DFT results

Task: estimate the DFT (PBE) result for Hf2OS (P63/mmc, no. 194).
Answer: modulus of elasticity in shear 83.5 GPa and Young modulus 215 GPa

Task: estimate the r²SCAN+rVV10 result for La(CN2)F (Cmcm, no. 63).
Answer: theoretical density 5.01 g/cm³, signed distance to the hull of all other phases (positive above) -30 meV atom⁻¹ and energy of cohesion 6.43 eV/atom

Task: estimate the HSE06 hybrid DFT result for Li7MgN3 (R-3m, no. 166).
Answer: theoretical direct band gap 3.27 eV

Task: estimate the r2SCAN meta-GGA result for AcBO3 (Pnma, no. 62).
Answer: V/N 13.5 Å³ per atom

Task: estimate the r2SCAN meta-GGA result for PaGa2 (I41/amd, no. 141) (remark: the magnetic order is undecided).
Answer: maximum local moment m_max 0.88 Bohr magnetons, magnetisation μ0M 0.00 T, Fermi-level spin polarization magnitude 0.0 % and E(lowest non-FM order) − E(FM) -1 meV per magnetic atom

Q: What does r²SCANh give for Cs2MnF4 (I4/mmm)?
A: The theoretical direct band gap is 4.75 eV and the theoretical density is 4.81 g/cm³.

Task: estimate the r²SCAN+rVV10 result for CuVCl3 (P-6c2, no. 188).
Answer: theoretical density 3.61 g/cm³, signed distance to the hull of all other phases (positive above) 74 meV atom⁻¹ and energy of cohesion 3.88 eV/atom

Q: What does r2SCAN meta-GGA give for ordered Na0.4Li0.6N3 (C2/m, no. 12)?
A: The theoretical density is 1.91 g/cm³, the signed distance to the hull of all other phases (positive above) is 41 meV atom⁻¹ and the energy of cohesion is 4.08 eV/atom.

Task: estimate the r2SCAN meta-GGA result for Cu2Hf3F15 (P2/m, no. 10).
Answer: E_form -3.31 eV/atom

Task: estimate the HSE06 hybrid DFT result for KAlTe2 (I-42d, no. 122).
Answer: E_form -0.91 eV/atom

Task: estimate the r2SCAN meta-GGA result for LuBeSi (P63/mmc, no. 194).
Answer: magnetic moment 0.00 μB/atom

Task: estimate the DFT (PBE) result for YPd2 (Imma, no. 74).
Answer: theoretical density 8.28 g/cm³, signed distance to the hull of all other phases (positive above) 118 meV atom⁻¹, energy of cohesion 4.64 eV/atom and total DOS at the Fermi energy 0.55 per eV per atom

Q: What does r²SCAN+rVV10 give for Ag2PdF6 (P-31m)?
A: The theoretical density is 5.78 g/cm³, the signed distance to the hull of all other phases (positive above) is -37 meV atom⁻¹ and the energy of cohesion is 3.23 eV/atom.

Task: estimate the r2SCAN meta-GGA result for Cs2CoS3 (C2/m, no. 12).
Answer: theoretical density 3.52 g/cm³, signed distance to the hull of all other phases (positive above) 55 meV atom⁻¹ and energy of cohesion 3.39 eV/atom

Q: What does DFT (PBE) give for Cs2Rb7I9 (Fmmm)?
A: The V/N is 84.9 Å³ per atom.

Q: What does DFT (PBE) give for Ge3O3(BO3)2 (R32, no. 155) (spin-unpolarized)?
A: The theoretical density is 2.87 g/cm³ and the energy of cohesion is 5.56 eV/atom.

Task: estimate the the Wannier-Mott model (on r²SCAN's masses and permittivity) result for cadmium thiogermanate (Cc, no. 9).
Answer: exciton binding energy Eb (Wannier–Mott model) 0.075 eV and exciton radius in the hydrogenic Wannier-Mott model 17.1 angstrom

Q: What does DFT (PBE) give for TaIr (Cmcm)?
A: The modulus of elasticity in shear is 93.3 GPa and the Young modulus is 250 GPa.

Experimentally, Na4SiO4 (P-1) has a volume of 12.71 Å³/atom (diffraction) and a formation enthalpy of -490.3 kcal/mol (single crystal, 298 K).
Task: estimate the a learned potential, on a structure that the potential relaxed and DFT didn't result for tetrasodium silicate (I-4, no. 82).
Answer: equilibrium volume V0 from ML force field relaxation only (no DFT relaxation) 15.19 Å³ per atom, formation energy from a machine-learning potential on its own relaxed structure without DFT relaxation -2.217 eV/atom and MLIP energy above competing phases (MLIP-relaxed structure, no DFT relaxation) 163 meV atom⁻¹

Task: estimate the r2SCAN meta-GGA result for LiSrC2N (P1, no. 1) (spin-unpolarized).
Answer: theoretical direct band gap 3.06 eV

Task: estimate the r2SCAN meta-GGA result for Sr6NiZn3 (C2/m, no. 12).
Answer: theoretical density 3.68 g/cm³, energy of cohesion 2.09 eV/atom and total DOS at the Fermi energy 0.77 per eV per atom

Q: What does DFT (PBE) give for niobium(III) fluoride (Pm-3m, no. 221)?
A: The magnetic moment is 0.00 μB/atom.

Experimentally, MnAs (NiAs type, P63/mmc) has a formation enthalpy of -57.7 kJ/mol, or -0.299 eV/atom (298 K).
Q: What does r2SCAN meta-GGA give for manganese monoarsenide (P4/nmm, no. 129)?
A: The E_form is -0.18 eV/atom.

In the lab, SrLaCrO4 (tetragonal K2NiF4-type layered perovskite, I4/mmm) shows an ordered moment of 2.25 μB (single crystal, for Cr, 4 K, single-crystal neutron diffraction).
Q: What does r2SCAN meta-GGA give for SrLaCrO4 (I4mm, no. 107)?
A: The maximum local moment m_max is 2.28 Bohr magnetons, the magnetisation μ0M is 0.00 T and the E(lowest non-FM order) − E(FM) is -105 meV per magnetic atom.

Q: What does r²SCAN+U give for KMn5O10 (P-1, no. 2)?
A: The E_form is -1.91 eV/atom.

Q: What does r2SCAN meta-GGA give for ordered ZrTa0.5Nb0.5 (Cmmm, no. 65)?
A: The E_form is 0.17 eV/atom.

Q: What does r2SCAN meta-GGA give for Lu2CuMnO5 (Pmn21, no. 31)?
A: The E_form is -2.81 eV/atom.

Q: What does r2SCAN meta-GGA give for TiVSe2 (P-3m1)?
A: The E_form is -1.13 eV/atom.

Task: estimate the G₀W₀@r²SCAN (with r²SCAN's spin-orbit coupling added) result for LiBa2(HF2)F4 (Amm2, no. 38).
Answer: theoretical minimum direct band gap (G0W0+SOC) 10.43 eV and theoretical ΔEg (direct minus fundamental, SOC-corrected G0W0) 0.00 eV

Task: estimate the r2SCAN meta-GGA result for NdRhPdP2 (P4/nmm).
Answer: V/N 17.0 Å³ per atom

Task: estimate the r²SCAN+U result for RbBaNiO3 (Cmce, no. 64).
Answer: theoretical density 5.08 g/cm³ and signed distance to the hull of all other phases (positive above) -20 meV atom⁻¹

Task: estimate the DFT (PBEsol) result for MgNiSi (Cmcm).
Answer: V/N 13.3 Å³ per atom